{"formula": "SrRuIrSi2", "sg": "I-4m2", "xc": "DFT-PBEsol", "C33 [GPa]": 133.2, "C44 [GPa]": 80.40, "Poisson's ratio (Voigt–Reuss–Hill average)": 0.207, "polycrystalline longitudinal elastic wave velocity vl [km s⁻¹]": 5.150, "shear sound speed (polycrystalline) [km s⁻¹]": 3.130, "ΘD (elastic) [K]": 396.0}
{"formula": "Ba3SrO8", "sg": "Immm", "xc": "DFT-HSE06", "E_f [eV per atom]": -1.90}
{"formula": "Mg2Cd2S3Te", "sg": "P3m1", "case": "(11-20) surface, 4.2 Å film", "xc": "DFT-PBEsol", "electron affinity (EA) [eV]": 3.37}
{"formula": "(100)-oriented YSc2N3 surface", "sg": "P4/nmm", "case": "film 9.8 angstroms in thickness", "xc": "DFT-PBEsol", "ionization potential (IP) [eV]": 3.08}
{"formula": "(010)-oriented AgBi2S3F surface", "sg": "P21/m", "case": "film 5.9 angstroms in thickness", "xc": "HSEsol+SOC", "calculated Eg [eV]": 1.36}
{"formula": "BeZn2Te3", "sg": "P3m1", "xc": "DFT-HSE06", "calculated Eg [eV]": 2.68}
{"formula": "WAlO4", "sg": "P-3m1", "xc": "DFT-HSE06", "calculated Eg [eV]": 4.35}
{"formula": "Tl3AsSe3", "sg": "R3m", "xc": "MACE-MPA-0 (machine-learned potential)", "atomic volume [Å3/atom]": 31.7, "expt.": "volume = 28.50 Å³/atom (diffraction)"}
{"formula": "Pd3PtGe2", "sg": "C2/c", "xc": "DFT-PBEsol", "remark": "doubtful: it relaxed to a cell whose proportions differ from the given one's by over 8%", "calculated Eg [eV]": 0.00}
{"formula": "PbSn2Te3", "sg": "Immm", "case": "neutral Pb antisite on the Sn site (Pb_Sn), 30 atoms per supercell, pure elements as reference", "xc": "rSCAN", "remark": "doubtful: it includes the strain energy of another functional's geometry", "ΔEf [eV]": -0.57}
{"formula": "strontium dicarbide", "sg": "C2/m", "xc": "DFT-HSE06", "a-axis length [Å]": 7.629, "unit-cell parameter b [Å]": 4.099, "c [Å]": 7.811, "ρ [g cm⁻³]": 3.187, "mean nearest-neighbour distance [Å]": 1.751, "average distance from Sr to its 9 nearest neighbors [Å]": 2.906, "expt.": "SrC2 (I4/mmm): density = 3.19 g/cm³ (pycnometry)"}
{"formula": "6R-calcium disilicide", "sg": "R-3m", "case": "neutral H interstitial defect (H_i), 24-atom supercell", "xc": "revTPSS", "remark": "doubtful", "DOS near EF (about ±0.4 eV) [states/eV per atom]": 0.244}
{"formula": "LaAuO", "sg": "P4/nmm", "xc": "MACE-MPA-0+D3(BJ) (machine-learned potential)", "remark": "without LO-TO splitting", "ω_max(Γ) [cm-1]": 459}
{"formula": "(100)-oriented Ba2Sr6Ca surface", "sg": "C2/m", "case": "film 12.5 angstroms in thickness", "xc": "DFT-HSE06", "WF [eV]": 2.45}
{"formula": "cobalt indate", "sg": "Fd-3m", "xc": "PBEsol0", "calculated highest occupied to lowest unoccupied eigenvalue gap [eV]": 2.710, "largest local magnetic moment (spin contribution) [μB]": 2.651}
{"formula": "MgCoCrS4", "sg": "Imma", "case": "neutral Cr-on-Co antisite, 28-atom cell, from the pure elements", "xc": "DFT-PBEsol", "ΔEf [eV]": -0.81}